Computed values

| formula | symmetry | system | observed | functional | remark | result |
|---|---|---|---|---|---|---|
| TiTaWN3 | P3m1 | - | - | r2SCAN meta-GGA | - | electronic density of states near the Fermi level (within about 0.4 eV) 0.252 states/eV per atom |
| TaTi3Si4 | No. 47 | arsenic replacing silicon (site 2 of 2), 25% As | - | DFT (PBE) | - | lattice constant a 3.606 Å; lattice parameter b 4.628 Å; c-axis lattice parameter 7.443 Å; mean dopant-site bond length (CN = 12) 2.845 Å; relative variation of the volume per atom 3.417 % |
| FeMoSi2(100) surface | No. 4 | 14.0 Å film | - | DFT (PBEsol) | - | electron work function 3.95 eV |
| orthorhombic cesium lead bromide | - | - | - | PBE+D3(BJ) | doubtful: it includes the strain energy of another functional's geometry | E_form -1.66 eV/atom |
| FeCo7 | No. 187 | - | - | r2SCAN meta-GGA | - | net spin moment 1.86 μ_B/atom |
| D022 tantalum trialuminide(100) surface | No. 139 | 5.8 Å film | - | DFT (PBEsol) | doubtful: it includes the strain energy of another functional's geometry | surface energy γ 2.18 J/m² |
| Sb2Se2Te | No. 160 | - | volume 28.79 Å³/atom (diffraction) | rev-vdW-DF2 | - | volume 28.8 Å^3/atom |
| Mg2ZnO3 | P-3m1 | neutral Mg-on-Zn antisite, 24-atom cell | - | DFT (PBEsol) | - | calculated widest gap in the density of states around EF 3.255 eV; calculated HOMO-LUMO energy gap ΔEHL 3.255 eV |